Simulation summary

RuVO₄ (010) [P2₁/c, #14], 9.5 Å film by DFT (LDA) → density of states within about 0.2 eV of the Fermi level 0.635 states/eV per atom
LiMgH3 [R3c], (11-20) surface, 9.9 Å film by DFT-PBE → distance between the film's outermost nuclei 9.494 Å, shortest distance between two atoms 1.809 Å
3R-WS₂ [R3m, #160] by DFT-PBE → hole mass (harmonic mean over directions) 0.668 m_e [observed: WS2 (single-layer 2H, P63/mmc): hole mass 0.45 m_e (monolayer, doped, 85 K, ARPES)]
NbTa₂N₃ [P6̄, #174], neutral missing Nb atom, 36-atom cell by DFT-PBE → density of states within about 0.4 eV of the Fermi level 0.202 states/eV per atom